First-principles data

Within DFT-LDA, RbBrF (I4/mmm) is found to have a volume per atom of 24.3 Å^3/atom.
Within r2SCAN meta-GGA, delta-TiH2 (Fm-3m) is found to have a volume per atom of 7.1 Å^3/atom. Measurements on TiH2 (Fm-3m) find a volume of 7.42 Å³/atom (diffraction).